{"formula": "Fe3CoB4", "sg": "Pc", "xc": "PET-OMat-S (machine-learned potential)", "modulus of rigidity (Hill average) [GPa]": 132.7, "VRH Young's modulus [GPa]": 338.7, "highest Γ-point phonon frequency of the simulation cell [cm⁻¹]": 738.9, "configurational energy (Imm2 ordering taken as zero) [meV/atom]": 10.04, "polycrystalline Poisson's ratio ν (Hill average)": 0.277, "aggregate compressional wave velocity VP [km s⁻¹]": 7.803}
{"formula": "In3FeO6", "sg": "Pc", "xc": "PBE+U", "largest single-site spin moment (m_max) [Bohr magnetons]": 4.290}
{"formula": "SnWSe4", "sg": "P2/m", "xc": "rVV10", "mean density of states in a window of roughly ±0.2 eV centred on EF [states/eV per atom]": 0.378}
{"formula": "CdTe", "xc": "LDA", "remark": "without LO-TO splitting", "highest optical phonon frequency at Γ [cm⁻¹]": 155, "lab value": "highest zone-centre phonon = 141 cm⁻¹ (Raman scattering)"}
{"formula": "MnV2O6", "sg": "C2/m", "case": "lattice parameters set to CoV2O6 values", "xc": "PBEsol", "average nearest-neighbor distance [Å]": 1.734, "avg. NN distance at the Mn site (6 neighbors) [Å]": 2.036}
{"formula": "Ge3Se2S4", "sg": "P-1", "xc": "r2SCAN+D3(BJ)", "remark": "doubtful", "hole effective mass mh* harmonically averaged over directions [m_e]": 0.805}
{"formula": "CdCo2O3", "sg": "I-4m2", "xc": "PBE", "remark": "not the ground state", "atomic volume [Å3/atom]": 13}
{"formula": "Zn7S4Se3", "sg": "R3m", "case": "-2.4% biaxial strain in the (0001) plane", "xc": "PBEsol", "a [Å]": 3.781, "cell length c [Å]": 67.55, "calculated density [g/cm3]": 4.903, "average nearest-neighbor distance [Å]": 2.339, "shortest Se–neighbor distance in the first coordination shell [Å]": 2.382, "largest Se–ligand distance in the first coordination shell [Å]": 2.432}
{"formula": "Hf2SiGeTe8", "sg": "Pmmm", "xc": "r2SCAN", "formation energy [eV/atom]": -0.3}
{"formula": "MgI2", "case": "sheet", "xc": "HSE06", "electron affinity χ [eV]": 2.5}
{"formula": "Fe2PtNi9", "sg": "P4/mmm", "xc": "MACE-MPA-0 (machine-learned potential)", "lowest ω_opt(Γ) (< 0 if imaginary) [cm⁻¹]": 91.34}
{"formula": "Eu3FeO", "sg": "Pm-3m", "case": "-3% equibiaxial strain in (110), other strain components zero", "xc": "PBE", "average nearest-neighbor distance [Å]": 2.609, "shortest Eu–neighbor distance in the first coordination shell [Å]": 2.396, "largest Eu–ligand distance in the first coordination shell [Å]": 2.433}